Simulation summary

Q: What does r²SCAN give for Ag$_2$CdSnSe$_4$ (I-4)?
A: The V/N is 28 Å3/atom.

Task: estimate the DD-RSH-CAM+SOC result for RuN$_3$O$_3$Br (P6$_3$mc).
Answer: calculated direct band gap 3.804 eV

Task: estimate the GGA-PBEsol result for U$_2$OsC$_2$ (I4/mmm) (+1.2% isotropic strain within the (001) plane).
Answer: electronic density of states near the Fermi level (within about 0.2 eV) 1.604 states/eV per atom, largest atomic spin magnetic moment 0.050 μ_B, energy difference ΔE with respect to the unstrained lattice 5.070 meV/atom and average of the two in-plane principal stresses (tension taken as positive) 4.694 GPa

Task: estimate the SevenNet-0 (machine-learned potential) result for MgB2SiN4 (I-42m) (remark: without LO-TO splitting).
Answer: highest phonon wavenumber at q = 0 (without LO–TO splitting) 953 cm-1

Task: estimate the r2SCAN-L result for Ni2In-type SrF2 (P63/mmc) (at 12 GPa).
Answer: V/N 12 Å3/atom
Experimentally, SrF2 (Fm-3m) at ambient pressure has a volume of 16.26 Å³/atom (diffraction).

Task: estimate the GGA-PBEsol result for Co2Pt4AuCu (P4mm) (remark: without LO-TO splitting).
Answer: highest phonon wavenumber at q = 0 (without LO–TO splitting) 264 cm-1

Task: estimate the r²SCAN result for In3Al2BSb6 (P3m1).
Answer: mass density 5.174 g/cm3, avg. NN distance r$_{NN}$ 2.636 angstrom, unit cell dimension a 4.406 angstrom, length of lattice vector c 21.76 angstrom and average Sb-site bond length (first coordination sphere) 2.701 angstrom

Q: What does PET-OMAD-S+D3(BJ) (machine-learned potential) give for Bi$_3$InTe$_6$ (R3m)?
A: The V/N is 31 Å3/atom.

Q: What does HSE06+BSE give for PbS$_2$O$_8$ (C2/m)?
A: The median optical transition energy is 7.019 eV.

Q: What does HSE give for BaPbHgO2Br2 (Cm)?
A: The V/N is 26 Å3/atom.

Task: estimate the HSE result for V$_9$W$_4$ (R-3m).
Answer: electronic density of states near the Fermi level (within about 0.4 eV) 0.432 states/eV per atom, spin polarisation of the electronic states near the Fermi level 11.14 % and largest atomic spin magnetic moment 0.737 μ_B

Q: What does GGA-PBEsol give for In$_8$NAs$_7$ (R3) (strained +1.5% in shear between [1-100] and [0001])?
A: The calculated band gap is 0.0 eV.

Task: estimate the HSE result for NiGe$_2$SeTe$_2$ (I4/mmm) (using the SnGe$_2$SeTe$_2$ cell parameters).
Answer: calculated band gap 0.0 eV

Q: What does HSE give for CaF$_2$ (P6$_3$/mmc) (at a pressure of 8 GPa)?
A: The calculated direct band gap is 8.649 eV.
As measured, CaF2 (Fm-3m) at ambient pressure has a smallest direct gap of 12.1 eV (far-UV reflectance).

Q: What does HSE give for Ag3PO4 (P-43n) (+0.75% biaxial strain in the (001) plane)?
A: The calculated band gap is 1.8 eV.

Task: estimate the GGA-PBEsol result for HfZr$_2$C$_2$ (P3m1).
Answer: electronic density of states near the Fermi level (within about 0.2 eV) 0.242 states/eV per atom

Task: estimate the HSE result for Cd$_2$InVAs$_4$ (I-4).
Answer: V/N 26 Å3/atom

Task: estimate the EAM (force field) result for Co$_2$Pt$_3$Ni$_2$ (R3m) (remark: without LO-TO splitting).
Answer: highest phonon wavenumber at q = 0 (without LO–TO splitting) 293 cm-1

Q: What does r²SCAN give for BeHgGe$_2$P$_4$ (I-4)?
A: The calculated direct band gap is 1.391 eV.

Task: estimate the r²SCAN result for Ba3V2O3S4 (P63).
Answer: net magnetic moment μ 0.2 μ_B/atom

Task: estimate the SevenNet-l3i5 (machine-learned potential) result for CuInSe2 (R-3m).
Answer: lowest zone-centre optic mode frequency (negative when imaginary) 39.88 cm-1

Q: What does GGA-PBEsol give for Al$_5$SiTe$_4$ (I4/m) (remark: without LO-TO splitting)?
A: The highest phonon wavenumber at q = 0 (without LO–TO splitting) is 339 cm-1.

Q: What does r2SCAN+D3(BJ)-ATM give for C10H12As2O4 (P-1)?
A: The calculated band gap is 4.1 eV.

Task: estimate the r2SCAN+rVV10 result for Ge$_2$HfCl$_7$F (Cm).
Answer: V/N 25 Å3/atom